## tetragonal TiV8 in #139
DFT (r2SCAN) results
average volume per atom: 13.9 A^3/atom

## monoclinic Zr2Cu(201) surface in #12
DFT (r2SCAN) results
work function: 4.23 eV

## Gd2FeNi in P63/mmc
DFT (r2SCAN) results
largest atom-resolved magnetic moment: 7.41 μ_B
magnetization: 1.65 T
absolute value of the spin polarization at EF: 13 %
E(lowest non-FM order) − E(FM): -69 meV per magnetic atom

## orthorhombic Hf3SnN in #63
hybrid DFT (HSE06) results
calculated VBM–CBM gap: 0.00 eV

## rhombohedral KZr4Te8 in #166
r2SCAN+rVV10 results
magnetization M: 0.00 Bohr magnetons per atom

## Ca2Ge3O8 in C2/m
r2SCAN+rVV10 results
average volume per atom: 11.5 A^3/atom

## cubic InGa7Sb8 in #216
r2SCAN+rVV10 results
magnetization M: 0.00 Bohr magnetons per atom

## Sc2S3-type lutetium sesquiselenide
DFT (r2SCAN) results
modulus of rigidity (G): 33 GPa
E-modulus: 80 GPa

## orthorhombic LiTiNbO5 in #62
DFT (r2SCAN) results
magnetization M: 0.00 Bohr magnetons per atom

## cubic VFeCoSi in #216
DFT (r2SCAN) results
average volume per atom: 11.1 A^3/atom

## cubic LiSr4B3N6 in #229
a fit to the RPA's screening (on r2SCAN's bands) results
inverse screening length: 1.34 Å⁻¹

## monoclinic Sr2TaN3(010) surface in #15
DFT (r2SCAN) results
VBM depth below vacuum: 2.45 eV

## monoclinic Rb2Bi4Se7(001) surface in #11
DFT (r2SCAN) results
VBM depth below vacuum: 5.55 eV

## monoclinic Ta18WGe11 in #5
DFT (r2SCAN) results
theoretical density: 14.09 g/cm3
decomposition energy (negative if stable): 148 meV/atom
E_coh per atom: 6.72 eV atom⁻¹
D(EF): 0.42 per eV per atom

## Bi4SiTe7 in P-3m1, neutral Si vacancy, Si-rich
r2SCAN+rVV10 results
formation enthalpy: -0.30 eV

## cubic W3Mo(110) surface in #225
DFT (r2SCAN) results
work function: 4.79 eV

## monoclinic Hf3C2O(310) surface in #12
DFT (r2SCAN) results
F adsorption energy (r2SCAN): -3.045 eV

## tetragonal Nb5Te4(100) surface in #87
r2SCAN+rVV10 results
work function: 4.03 eV

## tetragonal MgCdTe2 in #115, Ag replacing Mg
r2SCAN+rVV10, against HSE06's band edges results
acceptor ionization energy ΔEA from the valence band edge: 0.71 eV
depth ΔE of the deepest defect level from the closer of Ec and Ev: 0.71 eV

## Ti2AlN MAX phase
r2SCAN, for its lowest face results
surface energy γ: 1.87 J/m^2
work function: 3.95 eV

## cubic GeSi7 in #199
DFT (r2SCAN) results
clamped-ion permittivity ε∞ computed with the r2SCAN functional: 12.01

## low-temperature tetragonal La2NiO4
hybrid DFT (HSE06) results
largest atom-resolved magnetic moment: 1.64 μ_B
magnetization: 0.00 T
E(lowest non-FM order) − E(FM): -113 meV per magnetic atom
experimental value: ordered moment 1.7 μB (for Ni, roughly)

## rhombohedral GaCr(BO3)2 in #148
DFT (r2SCAN) results
theoretical density: 4.61 g/cm3
decomposition energy (negative if stable): 1 meV/atom
E_coh per atom: 6.01 eV atom⁻¹

## orthorhombic Ca8SnN2 in #71
optB86b-vdW results
theoretical density: 2.58 g/cm3
decomposition energy (negative if stable): 41 meV/atom
D(EF): 0.36 per eV per atom

## tetragonal Li2CdSiTe4 in #82
r2SCAN+rVV10 results
average volume per atom: 30.6 A^3/atom

## Mg2CdSe3 in P63mc
r2SCAN+rVV10 results
heat of formation: -1.21 eV atom⁻¹

## rhombohedral BiAl(BO3)2 in #148
DFT (r2SCAN) results
magnetization M: 0.00 Bohr magnetons per atom

## monoclinic Zn2Ge2AsP3 in #5
DFT (r2SCAN) results
K0: 81 GPa

## hexagonal Pt2InSb in #187
DFT (r2SCAN) results
heat of formation: -0.57 eV atom⁻¹

## orthorhombic calcium scandium oxide (CaSc2O4) in #62
r2SCAN+rVV10 results
CB to CB+1 separation ΔE at the CBM k-point: 0.52 eV
minimum VB1–VB2 splitting over states near the VBM: 0.00 eV
smallest principal effective mass of holes: 1.42 m₀
highest hole effective mass in any crystal direction: 4.68 m₀
splitting between the spin-up and spin-down valence band maxima: 0.00 eV
energy separation to the next band at the valence band maximum: 0.10 eV

## Co2HfAl in Fm-3m
DFT (r2SCAN) results
average volume per atom: 13.7 A^3/atom

## scheelite strontium tungsten oxide in #88
DFT (r2SCAN) results
energy of the self-trapped electron level below the conduction band edge: 2.00 eV
electron self-trapping energy: 0.87 eV
W-site electron polaron level below the conduction band edge: 2.00 eV